First-principles data

* AgCuAuI4 [I-4]: DFT (r2SCAN) atomic volume 33.5 Å^3/atom
* AgCu3Au3In [P-6m2], 1 + 1 superlattice: DFT (PBEsol) formation energy per atom -0.01 eV per atom
* monoclinic Sc2SeSF2 [P21/m], 4/4 superlattice: DFT (r2SCAN) atomic volume 14.5 Å^3/atom
* Ti2NbMo3 [C2/m]: v2-sregTM density of states within about 0.4 eV of the Fermi energy 1.139 states/eV per atom
* trigonal Co2Ru2MoNb [P-3m1], 2/2 superlattice: DFT (r2SCAN) (remark: doubtful: the average over energy may be far from the value at the Fermi level itself, and can even change the other way) density of states within about 0.4 eV of the Fermi energy 0.655 states/eV per atom
* BaNi2Ga [R-3m]: optPBE-vdW calculated band gap Eg 0.00 eV
* orthorhombic Cu2GeSTe2 [Imm2]: DFT (LDA) (remark: doubtful: it includes the strain energy of another functional's geometry) formation energy per atom -0.15 eV per atom
* AgLaPdPtAl2 [P2/c], 2 + 2 superlattice: SevenNet-l3i5 (machine-learned potential) atomic volume 19.8 Å^3/atom
* CVMo [P-3m1], 2 + 2 superlattice: AM05 atomic volume 11.5 Å^3/atom
* tetragonal AlWMoNb [P4/mmm], 2/2 superlattice: DFT (r2SCAN) atomic volume 16.0 Å^3/atom
* KNbO3 [Pm-3m]: DFT (r2SCAN) formation energy per atom -2.82 eV per atom; vs measured: KNbO3 (orthorhombic perovskite, Amm2): formation enthalpy -1336 kJ/mol (powder, 298 K, oxide melt solution calorimetry with thermochemical cycle)
* tetragonal Ga2Te3 [I41md]: hybrid DFT (HSE06) crystallographic density Dx 4.783 g/cm^3, mean nearest-neighbour distance 2.604 Å, a-axis lattice constant 7.761 Å, unit cell dimension c 12.04 Å, Ga–neighbour distance averaged over the 4 closest atoms 2.648 Å; vs measured: Ga2Te3 (sphalerite, F-43m): density 5.75 g/cm³